Computed values

## Li2BaV2O7 (space group Cmcm)
PBE+U results
average volume per atom: 11.0 Å³ per atom

## L12 NbRu3
DFT (PBEsol) results
average volume per atom: 14.3 Å³ per atom

## PdNiSi (space group F-43m)
PET-OMat-S (machine-learned potential) results
average volume per atom: 14.6 Å³ per atom

## ordered Hf0.5Zr0.5N (space group P-6m2)
r2SCAN meta-GGA results
average volume per atom: 12.1 Å³ per atom

## PtGe (space group P63mc)
DFT-LDA results
average volume per atom: 16.4 Å³ per atom
measured: PtGe (Pnma): volume 16.14 Å³/atom (diffraction)

## FeNiB2 (space group Pmn21)
DFT (PBE) results
average volume per atom: 7.9 Å³ per atom

## NbTe2 (space group R3m)
rVV10 results
average volume per atom: 28.1 Å³ per atom
measured: NbTe2 (C2/m): volume 26.20 Å³/atom (diffraction)

## TaP (space group P-6m2)
PET-OMat-S (machine-learned potential) results
average volume per atom: 15.9 Å³ per atom

## PrRu3B2 (space group P6/mmm), -3% equibiaxial strain in (0001)
DFT (PBEsol) results
average volume per atom: 12.3 Å³ per atom
measured: unstrained PrRu3B2 (P6/mmm): volume 13.38 Å³/atom (diffraction)

## Hg2SnSe4 (space group I-4)
PET-OMAD-S (machine-learned potential) results
average volume per atom: 27.6 Å³ per atom
measured: volume 27.55 Å³/atom (diffraction)

## SnO2 (space group Fd-3m)
DFT (PBEsol) results
average volume per atom: 28.8 Å³ per atom
measured: SnO2 (P42/mnm): volume 11.91 Å³/atom (diffraction)

## ordered Sn0.25Si0.25Ge0.5 (space group I-42d), +2% uniaxial strain parallel to [001]
GFN1-xTB (tight binding) results
average volume per atom: 25.3 Å³ per atom